DFT results

r²SCAN run on Sr₄SnTe₅ (space group Imm2) finished: E_form = -1.67 eV per atom
r2SCAN+rVV10 run on BaBeF₄ (space group I4₁/amd) finished: volume per atom = 15.7 Å3/atom [measured: BaBeF4 (Pnma): volume 13.86 Å³/atom (diffraction)]
r²SCAN run on MgTi4C2S (space group P-6m2) finished: ρel-ph (T = 300 K, lowest-resistivity direction) = 15.18 uOhm cm, resistivity anisotropy ρ_max/ρ_min = 4.64, phonon contribution to the resistivity at 77 K (Ziman formula, r2SCAN meta-GGA) = 1.71 uOhm cm, temperature coefficient of the phonon-limited resistivity at 300 K in r2SCAN = 0.42 % per K, r2SCAN Drude scattering time τ at 300 K = 25.6 fs, intraband plasma energy at the r2SCAN level = 3.05 eV
r²SCAN run on Ba₂TaN₃ (space group C2/c) finished: mh* along the heaviest direction = 5.86 m₀, splitting between the top two valence bands at the VBM = 0.06 eV, minimum direct CB1–CB2 splitting near the CBM = 0.13 eV, minimum energy spacing between the highest and second-highest valence bands near the band edge = 0.00 eV, magnitude of the exchange splitting of the conduction band edge = 0.00 eV, splitting between the spin-up and spin-down valence band maxima = 0.00 eV
r2SCAN+rVV10 run on Li₃B₂ (space group P6₃/mmc) finished: volume per atom = 13.3 Å3/atom
HSE06 run on Pb₂HgBr₆ (space group P1̄) finished: calculated Eg^dir = 3.38 eV
PBEsol run on Li2CaSiO4 (space group Pc) finished: k²_max (thickness-shear mode) = 35.8 %, highest e31,f of a substrate-clamped film = 1.33 C/m², highest thin-film figure of merit for energy harvesting (e31,f²/ε) = 19.0 GPa
r²SCAN run on rock salt MnS finished: magnetic moment = 0.00 μB/atom
r²SCAN run on K₂NbO₃(OH) (space group P1) finished: mass density = 3.65 g cm⁻³, energy relative to competing phases = 6 meV per atom, energy of cohesion = 5.00 eV per atom
r2SCAN+rVV10 run on Cs3As2Cl9 (space group P-3m1) finished: mass density = 3.49 g cm⁻³, energy relative to competing phases = -53 meV per atom, energy of cohesion = 3.05 eV per atom
r2SCAN+rVV10, for the best-conducting or the mean polarisation run on LuPdZn (space group Pnma) (remark: above a zero of ε1 at 8.88 eV that is too damped to count) finished: lowest plasmon energy ħω_p (highest-conductivity or averaged polarization) = 13.57 eV
r2SCAN, for one domain at 0 K run on KIO3 (space group P1) finished: magnitude of the longitudinal piezoelectric coefficient d33 along c = 22.0 pC/N